Simulation summary

InGaAl2Sb4 (I-42m) by PET-OMat-S (machine-learned potential) -> mean atomic volume 31.6 A^3/atom
tetragonal LaC2 (I4/mmm), (110) surface, 5.5 Å film by PBEsol -> calculated energy band gap 0.00 eV [lab value: bulk LaC2 (I4/mmm): band gap 0 eV (a metal, no gap)]
rhombohedral elemental bismuth, $\mathrm{Sn_{Bi}}$, 12.5% Sn by r²SCAN -> DOS within ~0.4 eV of E$_F$ 0.326 states/eV per atom
PdNiGe$_2$ (1 0 0) surface (Pmn2$_1$), 7.1 Å film by PET-OMat-S (machine-learned potential) -> E$_{surf}$ 1.10 J m-2
WMoC2 (Pmm2), N substituting for C (next to 2 Mo and 4 W), 1 in 16 by r²SCAN (remark: doubtful: it includes the strain energy of another functional's geometry) -> substitutional energy -1.30 eV
PdNiGeSi (1 0 0) surface (Pmn2$_1$), 6.8 Å film by SevenNet-0 (machine-learned potential) -> E$_{surf}$ 0.90 J m-2
Al2In2P2AsSb (Pm) by revTPSS -> m$_e$* 0.11 m0
CaAsTe$_3$ (R$\bar{3}$), nanosheet, 1 layer by HSE06@PBE -> calculated lowest direct bandgap 1.410 eV